DFT results

Within HSE06, BaScRhO6 (P-31c, no. 163) (-3% biaxial strain in the (0001) plane) is found to have a net magnetic moment μ of 0.22 μ_B/atom.

Within r2SCAN, HfTiNb2Si4 (Pmmm) is found to have an E_f of -0.41 eV/atom.

Co2Pt6Ni (Fmmm, no. 69) was studied in PET-OMat-S (machine-learned potential), where its bulk modulus B_0 equals 203 GPa.

Within PBEsol+SOC, Fe3Ni (P2/m) is found to have an electronic DOS in a window of about ±0.2 eV centered on the Fermi energy of 0.987 states/eV per atom, a largest local magnetic moment (spin contribution) of 2.476 μB and a maximum absolute local orbital moment of 0.050 μB.

Within r2SCAN, C14 Laves phase TaCo2 (-1% biaxial strain in the (0001) plane) is found to have an electronic DOS in a window of about ±0.4 eV centered on the Fermi energy of 1.315 states/eV per atom, a strain energy per atom of 4.172 meV per atom and an average in-plane stress (tensile positive) of -5.497 GPa.

Ba4CoAu (C2/m, no. 12) was studied in PBEsol, where its volume equals 41.6 Å³/atom.

Cu2GeSe3 (Cmc21, no. 36) (-0.5% biaxial strain in the (010) plane) was studied in HSE06, where its calculated min. direct gap equals 0.968 eV, its strain energy per atom equals 0.388 meV per atom and its average in-plane stress (tensile positive) equals -0.573 GPa. Experiment gives unstrained Cu2GeSe3 (Imm2) a band gap of 0.78 eV.

C8H9NOS (P-1, no. 2) was studied in HSE06+D3, where its length of lattice vector a equals 5.761 angstrom, its unit cell dimension b equals 8.196 angstrom, its cell length c equals 9.648 angstrom, its density equals 1.387 g/cm^3, its nearest-neighbor distance averaged over all atoms equals 1.146 angstrom and its d_min(S–first shell) equals 1.666 angstrom.